Calculated properties

[r²SCAN] IrZn₃ (P6₃/mmc, #194): magnetic moment = 0.00 μB/atom
[r²SCAN] ZnTeO₃ (Pbca, #61): volume = 14.4 Å³/atom [measured: volume = 14.46 Å³/atom (diffraction)]
[r2SCAN+U+rVV10] SmTbMn₂O₆ (Pmn2₁, #31) (remark: 4f moments left out): magnetic moment = 0.80 μB/atom
[r2SCAN+U] LuVO₃ (Fddd, #70): magnetic moment = 0.00 μB/atom
[r2SCANh] olivine-type Mg₂SiS₄: volume = 19.9 Å³/atom
[r²SCAN] Ca₆Au₅P₇ (P6̄2m, #189): volume = 20.8 Å³/atom
[r2SCAN+U] Zn₂Fe₃O₆ (C2/m, #12): formation energy = -1.56 eV/atom
[r2SCAN+rVV10] KPbCl5 (R32): volume = 28.4 Å³/atom
[r2SCAN+rVV10] Cu₂Hg₃S₄ (P1̄, #2): theoretical band gap = 0.00 eV
[r2SCAN+rVV10] Sc2S3 (Immm): magnetic moment = 0.00 μB/atom
[PBEsol+DMFT at 600 K with a fixed double counting] Y₂Ni₁₇ (R3̄m, #166), double counting: fixed, kelvin: 600: magnetic ions' share of the states at the poorer edge of the gap by DMFT, taken as 0 if there is no gap or a wide band sets it = 0.0 %
[r²SCAN] CsCaCl₃ (P6₃/mmc, #194): electronic permittivity by r2SCAN = 2.63